[r²SCAN] Li3Mn2USe6 (C2/m): volume per atom = 20.9 Å³/atom
[r²SCAN] K3LiPb2O6 (C2/m): volume per atom = 14.8 Å³/atom
[r²SCAN] Li2Mg2IrAuIn2 (P-4m2): volume per atom = 17.1 Å³/atom
[r²SCAN] Na4Y3AsS8 (R-3m): volume per atom = 22.1 Å³/atom
[r2SCAN+rVV10] LaAcI5 (P21/m): volume per atom = 41.6 Å³/atom
[r²SCAN] Ti3CoIr2Ga2Al (Amm2): volume per atom = 14.5 Å³/atom
[r²SCAN] PbSbO(PO4) (P-1): volume per atom = 14.9 Å³/atom
[r²SCAN] La6Mg5Al (Cmmm): volume per atom = 30.8 Å³/atom
[r²SCAN] Ca2MnNi2 (C2/m): volume per atom = 19.7 Å³/atom
[r²SCAN] KAuH2F8 (C2/m): volume per atom = 14.4 Å³/atom
[r²SCAN] Fe2As3Se (Pm): volume per atom = 15.7 Å³/atom
[r²SCAN] CaRh3Sn6 (Cmcm): volume per atom = 22.5 Å³/atom
[r2SCAN+rVV10] Ca2AsP (R3m): volume per atom = 25.2 Å³/atom
[r²SCAN] La6Co2Ru (C2/m): volume per atom = 29.1 Å³/atom
[r²SCAN] Ag3Au2Ge (Imma): volume per atom = 17.9 Å³/atom
[r²SCAN] EuAuGe (Imm2): volume per atom = 22.2 Å³/atom [expt.: volume 22.27 Å³/atom (diffraction)]